When Na2Pd3O4 in Immm (+1% uniaxial strain along [001]) is calculated with DFT-r2SCAN, the volume per atom is 12 Å³/atom.
We ran DFT-r2SCAN on orthorhombic Ga<sub>6</sub>As<sub>5</sub>Sb in Pmm2 and found that its volume per atom is 24 Å³/atom.
We ran DFT (LDA) on orthorhombic GaAlNSb in Pmc2<sub>1</sub> and found that its volume per atom is 18 Å³/atom.
We ran DFT-PBEsol on tetragonal ordered ZnS<sub>0.75</sub>Se<sub>0.25</sub> in P-4m2 (at 8 GPa) and found that its volume per atom is 18 Å³/atom.
We ran MACE-MPA-0 (machine-learned potential) on Mg3Co4Si4 in I-43m and found that its volume per atom is 15 Å³/atom.
When tetragonal CaMgS<sub>2</sub> in P4/mmm (under biaxial strain of +3.6% in the (001) plane) is calculated with PET-MAD-S 1.6 (machine-learned potential), the volume per atom is 22 Å³/atom.
We ran DFT-r2SCAN on tetragonal MnCo<sub>5</sub>P in P4/mmm (remark: doubtful) and found that its volume per atom is 11 Å³/atom.
We ran SevenNet-l3i5 (machine-learned potential) on orthorhombic MgMn<sub>2</sub>NAs in Cmcm and found that its volume per atom is 13 Å³/atom.
We ran optB86b-vdW on HfNbRuN3 in P312 and found that its volume per atom is 11 Å³/atom.
We ran DFT-HSE06 on tetragonal NiGe in P4/nmm (under biaxial strain of -4.5% in the (110) plane) and found that its volume per atom is 12 Å³/atom. As measured, unstrained NiGe (Pnma) has a volume of 13.40 Å³/atom (diffraction).
When tetragonal Pt<sub>2</sub>CuGa in P4/mmm is calculated with r²SCAN+rVV10, the volume per atom is 14 Å³/atom.
We ran BEEF-vdW on orthorhombic Mg<sub>6</sub>La<sub>4</sub>LiAg in Fmm2 and found that its volume per atom is 28 Å³/atom.
We ran DFT-r2SCAN on V6GeSn5 in P3m1 (remark: doubtful) and found that its volume per atom is 25 Å³/atom.
We ran M06-SX on monoclinic GaAl<sub>3</sub>As<sub>2</sub>PSb in Pm and found that its volume per atom is 23 Å³/atom.
When delafossite YCuO<sub>2</sub> in R-3m (under biaxial strain of +2% in the (11-20) plane) is calculated with WC, the volume per atom is 15 Å³/atom.
We ran HSE12 on gray antimony (Sb) (under biaxial strain of +1% in the (11-20) plane) and found that its volume per atom is 32 Å³/atom. In the lab, unstrained Sb (R-3m) shows a volume of 30.21 Å³/atom (299 K, diffraction).
When MgCd4S5 in I-4 is calculated with DFT-PBEsol, the volume per atom is 24 Å³/atom.
We ran PET-OMat-S (machine-learned potential) on tetragonal Na<sub>2</sub>MoOF<sub>5</sub> in I4mm and found that its volume per atom is 19 Å³/atom.
We ran MACE-MPA-0+D3(BJ) (machine-learned potential) on Sr2ScBiO6 in R-3 and found that its volume per atom is 14 Å³/atom.
We ran DFT-r2SCAN on MoPt2-type VPt<sub>2</sub> (under biaxial strain of +1% in the (001) plane) and found that its volume per atom is 15 Å³/atom. Measurements on unstrained VPt2 (Immm) find a volume of 14.39 Å³/atom (diffraction).
When orthorhombic SnPtTe<sub>4</sub> in Imma is calculated with DFT-r2SCAN, the volume per atom is 32 Å³/atom.
When tetragonal ordered Mg<sub>0.25</sub>Hg<sub>0.75</sub>O in I4/mmm is calculated with MACE-MPA-0 (machine-learned potential), the volume per atom is 14 Å³/atom.
We ran DFT-HSE06 on cubic Hf<sub>3</sub>MnO in Pm-3m and found that its volume per atom is 17 Å³/atom.
When Zr2AlN in C2/m is calculated with DFT-r2SCAN, the volume per atom is 16 Å³/atom.
We ran DFT-r2SCAN on VFePtPd in I-4m2 (remark: doubtful) and found that its volume per atom is 14 Å³/atom.
We ran DFT-HSE06 on orthorhombic V<sub>2</sub>CuS<sub>4</sub> in Imm2 (at 5 GPa) and found that its volume per atom is 17 Å³/atom.
We ran DFT-r2SCAN on B6P2AsSb3 in P3m1 and found that its volume per atom is 15 Å³/atom.
We ran MACE-MPA-0+D3(BJ) (machine-learned potential) on Cs2AcLaSeS3 in Pm and found that its volume per atom is 34 Å³/atom.
When triclinic V<sub>2</sub>Al<sub>3</sub> in P-1 is calculated with DFT-PBEsol, the volume per atom is 14 Å³/atom.
We ran DFT-PBEsol on tetragonal NaInF<sub>2</sub>Cl<sub>2</sub> in P4/mmm and found that its volume per atom is 23 Å³/atom.
We ran DFT-HSE06 on orthorhombic Ti<sub>3</sub>Zn<sub>2</sub>Ga in Cmmm and found that its volume per atom is 15 Å³/atom.
When hexagonal PbO in P6<sub>3</sub>mc is calculated with r²SCAN+rVV10+SOC, the volume per atom is 21 Å³/atom. Experiment gives PbO (P4/nmm) a volume of 19.83 Å³/atom (295 K, diffraction).